HgCd3S2Se2 in P3m1, +3% biaxial strain in the (0001) plane by HSE06@PBE => theoretical direct gap E_g,dir 1.009 eV
1T-SnSe2 in P-3m1, +1.5% uniaxial strain along [11-20], other dimensions held by LDA (remark: doubtful: the gap is so narrow that the bands may be crossed or inverted) => theoretical direct gap E_g,dir 0.566 eV; vs measured: unstrained SnSe2 (CdI2 type, P-3m1): smallest direct gap 1.62 eV (single crystal, 300 K, forbidden direct transitions, optical absorption edge)
magnesium zirconium oxide MgZrO3 in R-3, 3 GPa by GGA-PBEsol => theoretical direct gap E_g,dir 4.559 eV
AlB5N6 in P-62m, ε_[1-100] = +1.5%, uniaxial by GFN1-xTB (tight binding) => theoretical direct gap E_g,dir 2.200 eV
wurtzite AlN in P63mc, (0001) plane strained biaxially by +2% by GGA-PBEsol => theoretical direct gap E_g,dir 3.704 eV; vs measured: unstrained AlN (adamantine, P63mc): band gap 6.2 eV (300 K)
P2Se5 in Fdd2 by LDA => theoretical direct gap E_g,dir 0.430 eV
wurtzite CdS, (0001) plane strained biaxially by -1% by GGA-PBE => theoretical direct gap E_g,dir 1.094 eV; vs measured: unstrained CdS (P63mc): band gap 2.4 eV (bulk)
indium gallium aluminum arsenide InGa2AlAs4 in Cm by HSE06@PBE => theoretical direct gap E_g,dir 1.108 eV
Al5P2As3 in Cm by PBE0@PBE => theoretical direct gap E_g,dir 3.180 eV
ZrSi2O6 in C222, 12 GPa by HSE => theoretical direct gap E_g,dir 6.103 eV
CsCu2Br3 in Cmcm, -3.6% biaxial strain in the (001) plane by PBE+D3 (remark: doubtful: it relaxed to a cell whose proportions differ from the given one's by over 8%) => theoretical direct gap E_g,dir 1.170 eV; vs measured: unstrained CsCu2Br3 (Cmcm): optical gap 3.89 eV (powder, photoluminescence excitation peak at room temperature)
3R-GaSe, (0001) plane strained biaxially by +0.8% by PBEsol+D3(BJ) => theoretical direct gap E_g,dir 0.472 eV; vs measured: unstrained GaSe (R3m): band gap 2.0 eV